Computed values

Crystal, Symmetry, expt., Functional, Remark, Result
ThCo₂Ni₃ intermetallic, P6/mmm, -, r2SCAN, -, maximum on-site magnetic moment 1.66 Bohr magnetons; net magnetization 0.00 T; spin polarization ratio at the Fermi energy (absolute value) 0.0 %; min(E_non-FM) − EFM -5 meV per magnetic atom
MnFeO3, C2/m, -, r2SCAN+U, -, maximum on-site magnetic moment 3.63 Bohr magnetons; net magnetization 0.00 T; min(E_non-FM) − EFM -194 meV per magnetic atom
CeCu₃Os₄O₁₂ (cerium copper osmium oxide), Im-3, -, r2SCAN+U, -, maximum on-site magnetic moment 0.97 Bohr magnetons; net magnetization 0.48 T; spin polarization ratio at the Fermi energy (absolute value) 77 %
FeV2O4, I41/amd, "FeV2O4 (spinel, Fd-3m): saturation moment per atom = 0.151 μB", r2SCAN, -, maximum on-site magnetic moment 3.47 Bohr magnetons; net magnetization 0.00 T; spin polarization ratio at the Fermi energy (absolute value) 100 %; min(E_non-FM) − EFM -168 meV per magnetic atom
Cs2BaEuCl6, Cmc21, -, PBE, -, maximum on-site magnetic moment 6.82 Bohr magnetons; net magnetization 0.20 T; min(E_non-FM) − EFM 0.0 meV per magnetic atom
Cs₂CoO₃ (cesium cobalt oxide), C2/m, -, r2SCAN, -, maximum on-site magnetic moment 2.75 Bohr magnetons; net magnetization 0.00 T; min(E_non-FM) − EFM -354 meV per magnetic atom
NiMnF6, R-3, "saturation moment per atom = 0.569 μB (LiSbF6 type, 4.2 K, magnetization vs 1/H)", r2SCAN, -, maximum on-site magnetic moment 2.51 Bohr magnetons; net magnetization 0.64 T; min(E_non-FM) − EFM 2 meV per magnetic atom
Y₃NiSi₃ (yttrium nickel silicide), Imm2, -, r2SCAN, -, maximum on-site magnetic moment 0.11 Bohr magnetons; net magnetization 0.06 T; spin polarization ratio at the Fermi energy (absolute value) 20 %; min(E_non-FM) − EFM 8 meV per magnetic atom
YMnO₄ (yttrium manganese oxide), I4₁/amd, -, PBE, -, maximum on-site magnetic moment 1.34 Bohr magnetons; net magnetization 0.00 T; min(E_non-FM) − EFM -16 meV per magnetic atom
AgHfF6, C2/m, -, r2SCAN, -, maximum on-site magnetic moment 0.65 Bohr magnetons
LiCrSi2O6, C2/c, "LiCrSi2O6 (P21/c): ordered moment = 2.06 μB (for Cr, by neutron diffraction)", r2SCAN+U, the magnetic order is undecided, maximum on-site magnetic moment 2.40 Bohr magnetons; net magnetization 0.00 T; min(E_non-FM) − EFM 0.0 meV per magnetic atom
MnAs, F-43m, "MnAs (NiAs type, P63/mmc): ordered moment = 3.5 μB (powder, for Mn, 130 K, magnetic form factor extrapolated to zero scattering vector, neutron diffraction); MnAs (P63/mmc): saturation magnetisation = 1.09 T (0 K)", r2SCAN, -, maximum on-site magnetic moment 3.93 Bohr magnetons; net magnetization 1.00 T; spin polarization ratio at the Fermi energy (absolute value) 100 %; min(E_non-FM) − EFM 64.6 meV per magnetic atom